{"compound": "hafnium(IV) oxide (HfO2)", "space_group": "P4_2/nmc", "system": "-1.5% biaxial strain in the (110) plane", "experiment": "unstrained HfO2 (phase not stated): density 10.2 g/cm³", "method": "r2SCAN meta-GGA", "lattice parameter a [Å]": 3.545, "lattice constant c [Å]": 5.096, "ρ_calc [g cm⁻³]": 10.92, "avg. NN distance rNN [Å]": 2.051, "distance from hafnium to the closest atom in its first coordination shell [Å]": 2.051, "longest Hf–neighbour distance in the first coordination sphere [Å]": 2.332}
{"compound": "NiCu4", "space_group": "I4/m", "method": "r2SCAN meta-GGA", "lattice parameter a [Å]": 5.604, "lattice constant c [Å]": 3.561, "ρ_calc [g cm⁻³]": 9.292, "avg. NN distance rNN [Å]": 2.500, "mean interatomic distance between copper and its 12 nearest neighbouring atoms [Å]": 2.511}
{"compound": "ordered Cd0.75Zn0.25Se", "space_group": "Amm2", "method": "r2SCAN meta-GGA", "lattice parameter a [Å]": 4.241, "lattice parameter b [Å]": 8.513, "lattice constant c [Å]": 12.06, "ρ_calc [g cm⁻³]": 5.478, "avg. NN distance rNN [Å]": 2.556}
{"compound": "AtCl3", "space_group": "Cmc2_1", "method": "r2SCAN+D3(BJ)", "lattice parameter a [Å]": 6.659, "lattice parameter b [Å]": 9.931, "lattice constant c [Å]": 7.653, "ρ_calc [g cm⁻³]": 4.152, "avg. NN distance rNN [Å]": 2.535, "distance from astatine to the closest atom in its first coordination shell [Å]": 2.460}
{"compound": "SnGeSb2Te5", "space_group": "R3m", "experiment": "SnGeSb2Te5 (trigonal, P-3m1): density 6.46 g/cm³ (X-ray density)", "method": "rVV10", "lattice parameter a [Å]": 4.364, "lattice constant c [Å]": 54.90, "ρ_calc [g cm⁻³]": 5.903, "avg. NN distance rNN [Å]": 3.027}
{"compound": "HfSn2O6", "space_group": "P-31m", "system": "-1.2% uniaxial strain along [0001]", "method": "r2SCAN meta-GGA", "lattice parameter a [Å]": 5.273, "lattice constant c [Å]": 4.494, "ρ_calc [g cm⁻³]": 7.855, "avg. NN distance rNN [Å]": 2.071, "distance from tin to the closest atom in its first coordination shell [Å]": 2.066, "longest Sn–neighbour distance in the first coordination sphere [Å]": 2.066}
{"compound": "antiperovskite La3InO", "space_group": "Pm-3m", "system": "at 1 GPa", "experiment": "La3InO (Pm-3m) at ambient pressure: a = 5.072 Å (X-ray powder diffraction)", "method": "r2SCAN meta-GGA", "lattice parameter a [Å]": 5.063, "ρ_calc [g cm⁻³]": 7.007, "avg. NN distance rNN [Å]": 2.741, "distance from oxygen to the closest atom in its first coordination shell [Å]": 2.531, "longest O–neighbour distance in the first coordination sphere [Å]": 2.531, "(V − V0)/V0 [%]": -1.361}
{"compound": "tetragonal BaO2", "space_group": "I4/mmm", "experiment": "a = 3.816, c = 6.851 Å (C11, tetragonal), density 5.43 g/cm³ (tetragonal)", "method": "DFT (PBEsol)", "lattice parameter a [Å]": 3.773, "lattice constant c [Å]": 6.752, "ρ_calc [g cm⁻³]": 5.849, "avg. NN distance rNN [Å]": 1.864, "shortest interatomic distance involving Ba [Å]": 2.637}
{"compound": "AlBa2", "space_group": "I4/mmm", "method": "DFT (PBEsol)", "lattice parameter a [Å]": 4.151, "lattice constant c [Å]": 14.36, "ρ_calc [g cm⁻³]": 4.048, "avg. NN distance rNN [Å]": 3.469}
{"compound": "ordered CdS0.4Te0.6", "space_group": "Imm2", "method": "r2SCAN meta-GGA", "lattice parameter a [Å]": 4.443, "lattice parameter b [Å]": 22.35, "lattice constant c [Å]": 6.223, "ρ_calc [g cm⁻³]": 5.423, "avg. NN distance rNN [Å]": 2.663}
{"compound": "indium(II) selenide (InSe)", "space_group": "C2/m", "system": "-1.5% biaxial strain in the (100) plane", "experiment": "unstrained InSe (phase not stated): density 5.55 g/cm³", "method": "HSE06+D3", "lattice parameter a [Å]": 11.60, "lattice parameter b [Å]": 4.012, "lattice constant c [Å]": 5.032, "ρ_calc [g cm⁻³]": 5.855, "avg. NN distance rNN [Å]": 2.656, "distance from indium to the closest atom in its first coordination shell [Å]": 2.656}
{"compound": "aluminum monophosphide (AlP)", "space_group": "Cmc2_1", "experiment": "AlP (F-43m): density 2.42 g/cm³", "method": "r2SCAN meta-GGA", "lattice parameter a [Å]": 3.864, "lattice parameter b [Å]": 6.687, "lattice constant c [Å]": 6.345, "ρ_calc [g cm⁻³]": 2.348, "avg. NN distance rNN [Å]": 2.367, "mean interatomic distance between aluminum and its 4 nearest neighbouring atoms [Å]": 2.370}
{"compound": "In2BiSbTe6", "space_group": "Pm", "system": "+1.5% biaxial strain in the (001) plane", "method": "r2SCAN+D3(BJ)", "lattice parameter a [Å]": 7.547, "lattice parameter b [Å]": 4.365, "lattice constant c [Å]": 10.37, "ρ_calc [g cm⁻³]": 6.654, "avg. NN distance rNN [Å]": 2.976, "distance from indium to the closest atom in its first coordination shell [Å]": 2.891}
{"compound": "strontium monoaluminate (SrAl2O4)", "space_group": "C2", "method": "DFT (PBEsol)", "lattice parameter a [Å]": 8.968, "lattice parameter b [Å]": 5.065, "lattice constant c [Å]": 8.470, "ρ_calc [g cm⁻³]": 3.557, "avg. NN distance rNN [Å]": 1.860, "cell angle beta (conventional cell) [deg]": 93.77}
{"compound": "RuSc4Mg3", "space_group": "P4/mmm", "method": "r2SCAN meta-GGA", "lattice parameter a [Å]": 3.254, "lattice constant c [Å]": 16.45, "ρ_calc [g cm⁻³]": 3.373, "avg. NN distance rNN [Å]": 3.020}
{"compound": "Zn3Cu2Ca", "space_group": "P6/mmm", "method": "r2SCAN meta-GGA", "lattice parameter a [Å]": 5.224, "lattice constant c [Å]": 4.080, "ρ_calc [g cm⁻³]": 6.256, "avg. NN distance rNN [Å]": 2.617}
{"compound": "AlGa3PAs3", "space_group": "P3m1", "system": "-1% biaxial strain in the (0001) plane", "method": "HSE06 hybrid DFT", "lattice parameter a [Å]": 3.929, "lattice constant c [Å]": 13.12, "ρ_calc [g cm⁻³]": 4.655, "avg. NN distance rNN [Å]": 2.410, "distance from aluminum to the closest atom in its first coordination shell [Å]": 2.425, "longest Al–neighbour distance in the first coordination sphere [Å]": 2.464}
{"compound": "CdKSbCl6", "space_group": "P312", "system": "-3% biaxial strain in the (0001) plane", "method": "r2SCAN meta-GGA", "lattice parameter a [Å]": 6.678, "lattice constant c [Å]": 7.141, "ρ_calc [g cm⁻³]": 2.926, "avg. NN distance rNN [Å]": 2.688, "distance from chlorine to the closest atom in its first coordination shell [Å]": 2.628, "longest Cl–neighbour distance in the first coordination sphere [Å]": 2.660}
{"compound": "SnCuPd2", "space_group": "I4/mmm", "system": "-1.5% biaxial strain in the (010) plane", "experiment": "unstrained SnCuPd2 (cabriite, Pmmm): density 10.7 g/cm³ (calculated from measured cell, X-ray)", "method": "r2SCAN meta-GGA", "lattice parameter a [Å]": 4.094, "lattice constant c [Å]": 7.293, "ρ_calc [g cm⁻³]": 10.74, "avg. NN distance rNN [Å]": 2.741, "distance from palladium to the closest atom in its first coordination shell [Å]": 2.741, "longest Pd–neighbour distance in the first coordination sphere [Å]": 2.954}
{"compound": "rock-salt indium monophosphide", "space_group": "Fm-3m", "experiment": "InP (F-43m): density 4.79 g/cm³ (300 K)", "method": "r2SCAN meta-GGA", "lattice parameter a [Å]": 5.500, "ρ_calc [g cm⁻³]": 5.821, "avg. NN distance rNN [Å]": 2.750, "mean interatomic distance between phosphorus and its 6 nearest neighbouring atoms [Å]": 2.750}
{"compound": "CsKLi2Se2", "space_group": "P4mm", "method": "DFT (PBEsol)", "lattice parameter a [Å]": 4.527, "lattice constant c [Å]": 7.785, "ρ_calc [g cm⁻³]": 3.579, "avg. NN distance rNN [Å]": 2.883}
{"compound": "MgZn2S3", "space_group": "I-4m2", "system": "at 3 GPa", "method": "r2SCAN meta-GGA", "lattice parameter a [Å]": 3.818, "lattice constant c [Å]": 16.27, "ρ_calc [g cm⁻³]": 3.518, "avg. NN distance rNN [Å]": 2.328, "distance from sulfur to the closest atom in its first coordination shell [Å]": 2.313, "longest S–neighbour distance in the first coordination sphere [Å]": 2.396}
{"compound": "dhcp palladium", "system": "+0.8% uniaxial strain along [11-20]", "experiment": "unstrained Pd (Fm-3m): density 11.9 g/cm³", "method": "r2SCAN meta-GGA", "lattice parameter a [Å]": 2.748, "lattice constant c [Å]": 9.089, "ρ_calc [g cm⁻³]": 11.81, "avg. NN distance rNN [Å]": 2.748, "distance from palladium to the closest atom in its first coordination shell [Å]": 2.748, "longest Pd–neighbour distance in the first coordination sphere [Å]": 2.788}
{"compound": "In2PbF4", "space_group": "I4/mmm", "method": "rVV10", "lattice parameter a [Å]": 4.160, "lattice constant c [Å]": 16.00, "ρ_calc [g cm⁻³]": 6.152, "avg. NN distance rNN [Å]": 2.503}